DFT results

[r2SCAN+D4] trigonal Br₂Fe (space group P3̄m1): V/N = 25 Å³/atom; vs observed: volume = 25.63 Å³/atom (293 K, diffraction)
[LAK] cubic PYb (space group Fm3̄m) (remark: in its own antiferromagnetic order): magnetic moment = 0.0 μB per atom
[HSE06] hexagonal CRe₂ (space group P6₃/mmc): V/N = 11 Å³/atom
[rev-vdW-DF2] TlCl (space group Pm-3m): B0 = 27 GPa; vs observed: bulk modulus = 23.5 GPa